- BaPbAsCl (Pmm2, No. 25): r²SCAN+rVV10 calculated band-gap energy 0.00 eV
- MnPt4Cu3 (Pmmm, No. 47): BEEF-vdW calculated band-gap energy 0.00 eV
- Pt6ZnSb (P4/mmm, No. 123), (001) biaxial strain, ε = -2.4%: r²SCAN atomic volume 15.4 Å^3/atom
- NbSe2 (Pa-3, No. 205): rev-vdW-DF2 polycrystalline transverse sound velocity 2.085 km s⁻¹, Debye characteristic temperature from elastic data 251.4 K [expt.: NbSe2 (layered hexagonal, P63/mmc): Debye temperature 224 K (single crystal, calorimetric, specific heat)]
- Fe3PtNi2 (Pmma): LDA DOS within ~0.4 eV of EF 0.984 states/eV per atom, near-EF spin polarization -15.39 %, maximum spin magnetic moment on a single atom 2.626 μB
- Na2IrF6 (P-31m, No. 162), pressure: 15 GPa: PBEsol atomic volume 10.9 Å^3/atom
- Pt2In (P6_3/mmc, No. 194), pressure: 10 GPa: r²SCAN DOS within ~0.2 eV of EF 0.253 states/eV per atom
- Mg2CdSn3O6 (Cm, No. 8), under +2.25% shear between [100] and [010]: MGGAC me* 0.30 m0
- Fe7Sn (I4/mmm), -3% uniaxial strain along [001]: PBEsol+DMFT maximum long-time d-shell magnetic moment in the paramagnetic phase 2.333 μB, instantaneous d-shell moment (maximum over sites) 2.600 μB
- C17H15NO4 (P1, No. 1), pressure: 3 GPa: DD-RSH-CAM calculated lowest direct band-gap energy E_dir 4.681 eV
- SnMoTe4 (Cm, No. 8): HSE06 (remark: doubtful: it includes the strain energy of another functional's geometry) heat of formation -0.03 eV/atom
- CoAuCu3In (P3m1, No. 156): HSE06 calculated band-gap energy 0.00 eV